We ran r2SCAN on Na3Co(BO3)2 (space group P-1, No. 2) and found that its total magnetic moment per atom is 0.00 μB/atom.
When the Nb-Pt-Be compound NbPtBe (space group P-62m, No. 189) is calculated with r2SCAN, the theoretical band gap Eg is 0.00 eV.
Measurements on Co(OH)3 (phase not stated) find a density of 4.46 g/cm³. We ran r²SCAN+U+rVV10 on Co(OH)3 (space group Cm, No. 8) and found that its mass per unit volume is 3.66 g/cm³ and its decomposition energy (negative if stable) is 13 meV/atom.
When NaAl(PO4)F (C2/c) is measured, the volume is 10.22 Å³/atom (diffraction). We ran r2SCAN on NaAl(PO4)F (space group C2/c) and found that its atomic volume is 10.2 Å^3/atom.
We ran r²SCAN+rVV10 on BaYAgS3 (barium yttrium silver sulfide) (space group C2/m, No. 12) and found that its mass per unit volume is 4.88 g/cm³, its decomposition energy (negative if stable) is 17 meV/atom and its energy of cohesion is 5.07 eV/atom.
When Rb3Co2O5 (rubidium cobalt oxide) (space group Cm, No. 8) is calculated with r²SCAN+U, the maximum atomic magnetic moment μ_max is 2.87 Bohr magnetons, the saturation magnetization is 0.00 T and the energy advantage of parallel spin alignment over the best alternative arrangement is -306 meV per magnetic atom.
Measurements on Cr2S3 (phase not stated) find a formation enthalpy of -432.3 kJ/mol (298.15 K). When Cr2S3 (space group R-3c) is calculated with HSE06, the E_f is -1.03 eV/atom.
We ran r2SCAN on the Tm-Pt-Hg compound TmPt4Hg (space group F-43m, No. 216) and found that its mass per unit volume is 17.80 g/cm³, its decomposition energy (negative if stable) is -1 meV/atom and its Fermi-level density of states is 0.32 per eV per atom.